Simulation summary

* triclinic MoO4Zn: PBE0 calculated smallest direct band-gap energy Eg,dir 6.13 eV [observed: optical gap = 3.96 eV (roughly, as the cut-off of a 2 mm thickness, at an unstated temperature, by optical transmission, on a single crystal)]
* GaGd4S9Sb in Aea2: revPBE calculated smallest direct band-gap energy Eg,dir 1.46 eV [observed: band gap = 2.41 eV (orthorhombic)]
* Na2Ga2GeS6 in Fdd2, on the r2SCAN structure: G₀W₀@r2SCAN calculated smallest direct band-gap energy Eg,dir 4.54 eV [observed: band gap = 3.29 eV (orthorhombic)]
* EuGeLi2S4 in I-42m, on the r2SCAN structure: r2SCAN0 calculated smallest direct band-gap energy Eg,dir 3.22 eV
* lithiophilite (LiMnO4P): r2SCAN+U calculated smallest direct band-gap energy Eg,dir 4.47 eV
* NaBa2Cu3S5 in C2/m: DFT-LDA calculated smallest direct band-gap energy Eg,dir 0.72 eV
* B4C in Cm, on the r2SCAN structure: QSGW with the vertex calculated smallest direct band-gap energy Eg,dir 4.49 eV [observed: B4C (R-3m): band gap = 2.09 eV (boron carbide, exact stoichiometry not stated; later revised value)]
* CuB2O4 in I-42d: HSE calculated smallest direct band-gap energy Eg,dir 3.79 eV [observed: optical gap = 3.8 eV (onset of charge-transfer absorption; weaker crystal-field absorption at 1.35-2.5 eV)]
* BaO5Si2 in Pnma: HSE06+D3 calculated smallest direct band-gap energy Eg,dir 6.89 eV
* calcium tantalum oxide CaTa4O11 in P6322, on the r2SCAN structure: HSE06 with spin-orbit coupling calculated smallest direct band-gap energy Eg,dir 5.09 eV [observed: band gap = 4.5 eV (optical transmission)]
* xenotime O4PY: RPBE calculated smallest direct band-gap energy Eg,dir 5.88 eV [observed: band gap = 8.1 eV]
* barium thorium selenide Ba3ThSe7 in Imm2, on the r2SCAN+rVV10 structure: G₀W₀@r2SCAN calculated smallest direct band-gap energy Eg,dir 2.31 eV